Simulation summary

ordered Mg0.25Cd0.75S (No. 156), point defect Zn_Cd (site 1 of 3), 1 in every 12 substituted by PBE0 => computed max. energy gap near EF 3.239 eV, computed gap between the highest occupied and lowest unoccupied levels 3.239 eV
Cd7ZnS2Se6 (Pm), neutral Se vacancy (site 5 of 6), 32-atom cell by r2SCAN0+SOC => computed max. energy gap near EF 2.380 eV, computed gap between the highest occupied and lowest unoccupied levels 2.380 eV
Hg2Zn6S5Se3 (No. 160), neutral point defect Se_S (site 1 of 5), 48-atom host supercell by HSE06 => computed max. energy gap near EF 0.881 eV, computed gap between the highest occupied and lowest unoccupied levels 0.881 eV
Y3ScO6 (No. 148) by GW (G₀W₀@r2SCAN) => computed max. energy gap near EF 6.244 eV, computed gap between the highest occupied and lowest unoccupied levels 6.244 eV
MgMoN2 (P63/mmc), Cr substituting for Mo, 12.5% Cr by DD-RSH-CAM => computed max. energy gap near EF 0.634 eV, computed gap between the highest occupied and lowest unoccupied levels 0.634 eV
8H-SiC (No. 186), point defect Ir_Si (site 3 of 4), doped with 4.17% iridium by HSE06 => computed max. energy gap near EF 1.226 eV, computed gap between the highest occupied and lowest unoccupied levels 0.000 eV; vs experiment: undoped SiC (8H, P63mc): band gap = 2.86 eV (indirect, exciton gap)
Cd2HgS3 (P63mc), neutral H interstitial, 36-atom cell by mBEEF => computed max. energy gap near EF 0.847 eV, computed gap between the highest occupied and lowest unoccupied levels 0.000 eV
Fr2ZnSe2 (No. 72), neutral point defect v_Se, 30-atom host supercell by DD-r2SCANH => computed max. energy gap near EF 2.468 eV, computed gap between the highest occupied and lowest unoccupied levels 2.468 eV
ordered Mg0.125Zn0.875O (No. 12), neutral point defect v_O (site 1 of 4), 48-atom host supercell by HSE06 => computed max. energy gap near EF 1.898 eV, computed gap between the highest occupied and lowest unoccupied levels 1.898 eV
Cd4HgS2Se3 (No. 8), neutral point defect v_Se (next to 4 Cd), 30-atom host supercell by PBEsol0 => computed max. energy gap near EF 1.754 eV, computed gap between the highest occupied and lowest unoccupied levels 1.754 eV
tetragonal zircon BiVO4, point defect Li_V, 1 in every 6 substituted by r2SCANh => computed max. energy gap near EF 1.889 eV, computed gap between the highest occupied and lowest unoccupied levels 1.889 eV
Rb2AuBi (No. 63), point defect Ba_Rb, 1 in every 16 substituted by optB88-vdW => computed max. energy gap near EF 0.712 eV, computed gap between the highest occupied and lowest unoccupied levels 0.000 eV
ilmenite-type MgGeO3 (No. 148), point defect Mn_Mg, 1 in every 8 substituted by PBEsol => computed max. energy gap near EF 1.276 eV, computed gap between the highest occupied and lowest unoccupied levels 1.276 eV; vs experiment: undoped MgGeO3 (Pbca): optical gap = 5.68 eV (polycrystal, 295 K, diffuse reflectance)
orthorhombic CaGeO3 perovskite, point defect Sn_Ge, 1 in every 8 substituted by HSE06 => computed max. energy gap near EF 3.935 eV, computed gap between the highest occupied and lowest unoccupied levels 3.935 eV
CdHgC4N4S4 (No. 82), point defect P_S, doped with 8.33% phosphorus by HSE06 (remark: doubtful) => computed max. energy gap near EF 1.854 eV; vs experiment: undoped CdHgC4N4S4 (I-4): band gap = 3.27 eV
KReO4 (C2/c) by HSE06 => computed max. energy gap near EF 5.421 eV, computed gap between the highest occupied and lowest unoccupied levels 5.421 eV
In5AlSb6 (No. 156), neutral point defect Li_i, 36-atom host supercell by r2SCAN => computed max. energy gap near EF 0.239 eV, computed gap between the highest occupied and lowest unoccupied levels 0.000 eV
Mg2SiO4 (No. 36), point defect Co_Mg (6-fold site), doped with 5% cobalt by PBE0 => computed max. energy gap near EF 5.533 eV, computed gap between the highest occupied and lowest unoccupied levels 5.533 eV, total spin magnetic moment of the cell 3 μ_B, largest on-site spin moment 2.685 μ_B; vs experiment: undoped Mg2SiO4 (forsterite, Pnma): optical gap = 7.5 eV (single crystal, onset of absorption, possibly excitonic, band gap may be higher, optical transmission)
GaB4P4Sb (I-4), neutral Sb vacancy, 40-atom cell by AM05 (remark: doubtful: the moment doesn't fit the electron count, so bands are partly filled on this k-mesh) => computed max. energy gap near EF 0.301 eV, computed gap between the highest occupied and lowest unoccupied levels 0.000 eV
Zn2In2O5 (No. 160), point defect Se_O (site 5 of 5), 1 in every 20 substituted by HSE06 => computed max. energy gap near EF 1.613 eV, computed gap between the highest occupied and lowest unoccupied levels 1.613 eV; vs experiment: Zn2In2O5 (phase not stated): band gap = 2.9 eV (3.6e+20 carriers per cm³)
B4P3Sb (Amm2), neutral F interstitial, 64-atom cell by HSE06 => computed max. energy gap near EF 0.588 eV, computed gap between the highest occupied and lowest unoccupied levels 0.000 eV
Al2O3 (No. 6), point defect Sn_Al (site 6 of 6), 1 in every 12 substituted by r2SCAN+rVV10 => computed max. energy gap near EF 2.791 eV, computed gap between the highest occupied and lowest unoccupied levels 0.209 eV; vs experiment: undoped Al2O3 (α (sapphire), R-3c): band gap = 8.8 eV
CdZn6S7 (No. 160) by r2SCANh => computed max. energy gap near EF 2.777 eV, computed gap between the highest occupied and lowest unoccupied levels 2.777 eV
AgZn3GaS5 (No. 1), point defect In_Zn (site 4 of 6), 1 in every 12 substituted by HSE06 => computed max. energy gap near EF 1.764 eV, computed gap between the highest occupied and lowest unoccupied levels 0.388 eV, total spin magnetic moment of the cell 1 μ_B, largest on-site spin moment 0.238 μ_B
InNbO4 (No. 12), point defect Pb_In, 1 in every 6 substituted by DD-r2SCANH (remark: doubtful) => computed max. energy gap near EF 2.071 eV
BaTiO3 (C2221) by r2SCAN => computed max. energy gap near EF 2.507 eV, computed gap between the highest occupied and lowest unoccupied levels 2.507 eV; vs experiment: BaTiO3 (P4mm): band gap = 3.3 eV (n-type)
CrV2MoO6 (No. 146), point defect Al_Mo, 1 in every 4 substituted by HSE06 (remark: not the ground state; doubtful) => computed max. energy gap near EF 2.098 eV, computed gap between the highest occupied and lowest unoccupied levels 2.098 eV, total spin magnetic moment of the cell 19 μ_B, largest on-site spin moment 2.818 μ_B
CdZn5Te6 (R3), neutral Te vacancy (site 1 of 4), 24-atom cell by DD-PBE0 => computed max. energy gap near EF 2.018 eV, computed gap between the highest occupied and lowest unoccupied levels 2.018 eV
K2PbSn2Se4 (C2/m) by PBE0 => computed max. energy gap near EF 1.713 eV, computed gap between the highest occupied and lowest unoccupied levels 1.713 eV
zinc-blende ZnS, point defect Ag_Zn, 1 in every 27 substituted by DD-RSH-CAM => computed max. energy gap near EF 2.826 eV, largest on-site spin moment 0.165 μ_B; vs experiment: undoped ZnS (zincblende, F-43m): band gap = 3.8 eV (direct)
Ba2CrO3F (No. 129), neutral point defect v_Ba (next to 9 O), 28-atom host supercell by LDA+U => computed max. energy gap near EF 0.203 eV, computed gap between the highest occupied and lowest unoccupied levels 0.000 eV
RbMg4Sb3 (No. 123), neutral point defect v_Sb (8-fold site), 32-atom host supercell by HSE06 => computed max. energy gap near EF 0.540 eV, computed gap between the highest occupied and lowest unoccupied levels 0.000 eV